Calculated properties

## AgGaS2 (P3m1)
r2SCAN, harmonic results
frequency of the lowest-lying optic mode at the Brillouin-zone centre (r²SCAN, imaginary taken as negative): 47 cm⁻¹
highest Γ-point phonon frequency without LO-TO splitting (r2SCAN): 367 cm⁻¹
min. cell-doubling phonon freq. (r2SCAN, imaginary as negative): 16 cm⁻¹
phonon ω_min (r2SCAN, negative if imaginary, else 0): 0 cm⁻¹
maximum phonon frequency (r2SCAN): 377 cm⁻¹
centre of gravity of the r²SCAN vibrational density of states: 173 cm⁻¹
lab value: AgGaS2 (I-42d): highest zone-centre phonon 368.3 cm⁻¹ (E(TO) mode)

## Nb2O3 (niobium(III) oxide) (#83)
r2SCAN, harmonic results
frequency of the lowest-lying optic mode at the Brillouin-zone centre (r²SCAN, imaginary taken as negative): -278 cm⁻¹
highest Γ-point phonon frequency without LO-TO splitting (r2SCAN): 564 cm⁻¹
min. cell-doubling phonon freq. (r2SCAN, imaginary as negative): -279 cm⁻¹
phonon ω_min (r2SCAN, negative if imaginary, else 0): -279 cm⁻¹
maximum phonon frequency (r2SCAN): 702 cm⁻¹

## Zn3Si7P6 (#217)
r2SCAN, harmonic results
frequency of the lowest-lying optic mode at the Brillouin-zone centre (r²SCAN, imaginary taken as negative): 91 cm⁻¹
highest Γ-point phonon frequency without LO-TO splitting (r2SCAN): 510 cm⁻¹
min. cell-doubling phonon freq. (r2SCAN, imaginary as negative): 72 cm⁻¹
phonon ω_min (r2SCAN, negative if imaginary, else 0): 0 cm⁻¹
maximum phonon frequency (r2SCAN): 516 cm⁻¹
centre of gravity of the r²SCAN vibrational density of states: 300 cm⁻¹

## GaBiO3 (#161)
r2SCAN, harmonic results
frequency of the lowest-lying optic mode at the Brillouin-zone centre (r²SCAN, imaginary taken as negative): 81 cm⁻¹
highest Γ-point phonon frequency without LO-TO splitting (r2SCAN): 690 cm⁻¹
min. cell-doubling phonon freq. (r2SCAN, imaginary as negative): 53 cm⁻¹
phonon ω_min (r2SCAN, negative if imaginary, else 0): 0 cm⁻¹
maximum phonon frequency (r2SCAN): 690 cm⁻¹
centre of gravity of the r²SCAN vibrational density of states: 306 cm⁻¹

## S (sulfur) (#85)
r2SCAN+rVV10, harmonic results
frequency of the lowest-lying optic mode at the Brillouin-zone centre (r²SCAN, imaginary taken as negative): 17 cm⁻¹
highest Γ-point phonon frequency without LO-TO splitting (r2SCAN): 485 cm⁻¹
min. cell-doubling phonon freq. (r2SCAN, imaginary as negative): 24 cm⁻¹
phonon ω_min (r2SCAN, negative if imaginary, else 0): 0 cm⁻¹
maximum phonon frequency (r2SCAN): 485 cm⁻¹
centre of gravity of the r²SCAN vibrational density of states: 238 cm⁻¹
lab value: S (orthorhombic (rhombic), Fddd): highest zone-centre phonon 477 cm⁻¹ (100 K, Raman-active Ag internal mode, Raman scattering)

## Be4LiN3 (#4)
r2SCAN, harmonic results
frequency of the lowest-lying optic mode at the Brillouin-zone centre (r²SCAN, imaginary taken as negative): 163 cm⁻¹
highest Γ-point phonon frequency without LO-TO splitting (r2SCAN): 1043 cm⁻¹
min. cell-doubling phonon freq. (r2SCAN, imaginary as negative): 88 cm⁻¹
phonon ω_min (r2SCAN, negative if imaginary, else 0): 0 cm⁻¹
maximum phonon frequency (r2SCAN): 1136 cm⁻¹
centre of gravity of the r²SCAN vibrational density of states: 596 cm⁻¹

## Sc2Sn (P63/mmc)
r2SCAN, harmonic results
frequency of the lowest-lying optic mode at the Brillouin-zone centre (r²SCAN, imaginary taken as negative): 83 cm⁻¹
highest Γ-point phonon frequency without LO-TO splitting (r2SCAN): 251 cm⁻¹
min. cell-doubling phonon freq. (r2SCAN, imaginary as negative): 69 cm⁻¹
phonon ω_min (r2SCAN, negative if imaginary, else 0): 0 cm⁻¹
maximum phonon frequency (r2SCAN): 260 cm⁻¹
centre of gravity of the r²SCAN vibrational density of states: 157 cm⁻¹

## DyVO4 (I41/a)
r2SCAN, harmonic results
frequency of the lowest-lying optic mode at the Brillouin-zone centre (r²SCAN, imaginary taken as negative): 117 cm⁻¹
highest Γ-point phonon frequency without LO-TO splitting (r2SCAN): 850 cm⁻¹
min. cell-doubling phonon freq. (r2SCAN, imaginary as negative): 77 cm⁻¹
phonon ω_min (r2SCAN, negative if imaginary, else 0): 0 cm⁻¹
maximum phonon frequency (r2SCAN): 921 cm⁻¹
centre of gravity of the r²SCAN vibrational density of states: 386 cm⁻¹
lab value: highest zone-centre phonon 825 cm⁻¹ (Raman)

## LiAlSe2O8 (#5)
r2SCAN, harmonic results
frequency of the lowest-lying optic mode at the Brillouin-zone centre (r²SCAN, imaginary taken as negative): 68 cm⁻¹
highest Γ-point phonon frequency without LO-TO splitting (r2SCAN): 980 cm⁻¹
min. cell-doubling phonon freq. (r2SCAN, imaginary as negative): 31 cm⁻¹
phonon ω_min (r2SCAN, negative if imaginary, else 0): 0 cm⁻¹
maximum phonon frequency (r2SCAN): 1010 cm⁻¹
centre of gravity of the r²SCAN vibrational density of states: 438 cm⁻¹